Calculated properties

Formula  Space group  Case  expt.  Theory  Remark  Result
MnGaGe  #129  +2.25% shear strain between [110] and [001]  -  HSE  -  computed energy band gap 0.0 eV
Rh3Cu6In2Sn  C2/m  -  -  GGA-PBEsol  -  bulk modulus B_0 168 GPa
TaAuAl  #129  -  -  BLYP  doubtful: it includes the strain energy of another functional's geometry  formation energy per atom -0.3 eV/atom
BeSiAs2  I-42d  on the lattice of BeSiP2  -  GW (G₀W₀@r²SCAN)  -  computed smallest direct gap 1.311 eV
Ag₂TeBr₄I₂  #87  -  -  GGA-PBEsol  -  computed smallest direct gap 0.736 eV
Mg2NH  R-3m  -  -  PET-OMat-S (machine-learned potential)  -  lowest zone-center optical phonon frequency (negative if imaginary) 283.3 cm⁻¹
TaW₂Mo₃  #123  -  -  TPSS  -  formation energy per atom -0.1 eV/atom
TaRh2Zn  I4/mmm  -  -  PET-OMAD-S (machine-learned potential)  -  shear modulus (VRH average) 89.11 GPa; isotropic Young's modulus in the Voigt–Reuss–Hill (VRH) scheme 236.3 GPa; C11 301.6 GPa; C12 169.7 GPa; C13 198.0 GPa; C33 308.2 GPa
RbNaAuBi  Ama2  -  -  r²SCAN+D4  doubtful  orientationally averaged electronic relative permittivity ε_r,∞ 9.573; long-wavelength refractive index n_∞ averaged over polarisation directions 3.094
Zr2N2O  I4/mmm  -  -  LDA  -  lowest zone-center optical phonon frequency (negative if imaginary) 164.2 cm⁻¹
Ta₃MoCo₂  #42  -  -  PBEsol+DMFT  -  computed energy band gap 0.0 eV
zinc-blende cadmium(II) telluride  -  -  volume 34.01 Å³/atom (diffraction)  Stillinger-Weber (force field)  -  atomic volume 34 Å3/atom
MoW3O12  Pm  +1.6% biaxial strain in the (001) plane, other dimensions held  -  r²SCAN  -  E_strain 8.196 meV/atom; mean in-plane stress σ_∥ (positive = tensile) 5.601 GPa
TiMoSi2  Pmm2  -  -  LDA  -  formation energy per atom -0.5 eV/atom
Pb₂Sb₂STe₄  #160  -  -  r²SCAN  -  m_h* (harmonic average over directions) 0.310 m0
MgZnPbSnSe₄  #10  -  -  GGA-PBEsol  -  atomic volume 23 Å3/atom
disilver trioxide  #43  -  volume 12.36 Å³/atom (diffraction)  HSE  -  atomic volume 13 Å3/atom
SiGe  R-3m  -  -  r²SCAN  -  atomic volume 21 Å3/atom
SnGe8C3  Pmm2  -  -  r²SCAN+SOC  -  computed energy band gap 0.0 eV
MgLaCu₂P₂  #164  -  -  PET-OMat-S (machine-learned potential)  -  C44 33.46 GPa; Hill-averaged Poisson ratio 0.299; polycrystalline longitudinal sound velocity 5.095 km/s; speed of sound (shear waves, polycrystal) 2.728 km/s; θ_D from elastic constants 349.8 K
TiPtNiZn  #119  -2.25% uniaxial strain along [100]  -  HSE  -  lowest zone-center optical phonon frequency (negative if imaginary) 141.5 cm⁻¹
Zn5S3Te2  C2  -1.5% uniaxial strain along [010]  -  GGA-PBEsol  without LO-TO splitting  highest phonon wavenumber at q = 0 (without LO–TO splitting) 314 cm⁻¹
Ti₂TaS₅Se  #156  at 1.5 GPa  -  MS1  -  DOS within ~0.2 eV of E_F 0.301 states/eV per atom
VMo₄  #166  -  -  HSE  -  atomic volume 15 Å3/atom